Simulation summary

1. NaCl-type rubidium iodide, pressurized to 1.5 GPa: MS2 volume 45.9 Å³/atom; vs observed: RbI (Fm-3m) at ambient pressure: volume 49.47 Å³/atom (diffraction)
2. HfMoC$_2$ (space group P4/mmm, tetragonal): DFT (PBEsol) bulk modulus 302 GPa